ordered CaYO$_{2}$I$_{0.5}$Br$_{0.5}$ (P4mm, no. 99); r2SCAN; electron band mass 0.52 m0
beta-krypton(II) fluoride (P4$_{2}$/mnm, no. 136), at 1 GPa; GLLB-SC; hole effective mass m$_{h}$* harmonically averaged over directions 2.692 m0
naphthalene (C$_{10}$H$_{8}$); HSE06+D3(BJ); average volume per atom 9 A^3/atom [observed: volume = 9.51 Å³/atom (293 K, diffraction)]
ScVTa$_{2}$O$_{8}$ (P2, no. 3), +3% biaxial strain in the (001) plane; r2SCAN; average volume per atom 12 A^3/atom
Tl$_{4}$MoS$_{4}$ (P$\bar{4}$3m, no. 215); AM05; average volume per atom 28 A^3/atom
MgSc$_{5}$Ni$_{3}$Ag$_{3}$ (Imm2, no. 44); HSE06 (remark: doubtful: it includes the strain energy of another functional's geometry); heat of formation -0.3 eV per atom
LiCuGa$_{2}$Se$_{2}$S$_{2}$ (C2, no. 5); PET-OMAD-S+D3(BJ) (machine-learned potential) (remark: without LO-TO splitting); highest phonon wavenumber at q = 0 (without LO–TO splitting) 456 cm-1
gamma-selenium(IV) oxide (Pmc2$_{1}$, no. 26), -2% biaxial strain in the (001) plane; HSEsol; calculated smallest valence-to-conduction band gap at the same k-point 5.399 eV
Mn5Co (P-62m); MEAM (force field) (remark: without LO-TO splitting); highest phonon wavenumber at q = 0 (without LO–TO splitting) 240 cm-1
NaC$_{9}$H$_{7}$O$_{7}$ (P$\bar{1}$, no. 2); r2SCAN; unit cell dimension c 10.56 Å; mass density 1.731 g/cm3; ⟨d$_{NN}$⟩ 1.195 Å; shortest O–neighbor distance in the first coordination shell 0.972 Å [observed: a = 7.053, b = 7.124, c = 10.566 Å (single crystal, 296 K, single-crystal X-ray diffraction, on the paper's own axes)]
Cs2Rh2NiS4 (Cmme), -2.4% biaxial strain in the (001) plane, other dimensions held; HSE06; ⟨d$_{NN}$⟩ 2.479 Å; shortest Cs–neighbor distance in the first coordination shell 3.309 Å; maximum first-shell Cs–neighbour separation r$_{max}$ 4.117 Å
Fe2ZnSi (P4/mmm), +1.5% uniaxial strain along [001]; TM; average volume per atom 11 A^3/atom